Calculated properties

WZ AlAs was studied in PBEsol, where its volume equals 23 Å³ per atom. Experimentally, AlAs (F-43m) has a volume of 22.67 Å³/atom (diffraction).

Within Tersoff (force field), Ge5Si3 [P3m1] (+1.5% biaxial strain in the (0001) plane) is found to have a lowest optical phonon at the zone centre (negative if imaginary) of 77.27 cm⁻¹.

PbZn5SeTe5 [P3m1] was studied in MACE-MPA-0 (machine-learned potential), where its volume equals 31 Å³ per atom.

A sheet of GaSbTe3 was studied in PBE, where its computed smallest direct gap equals 0.526 eV.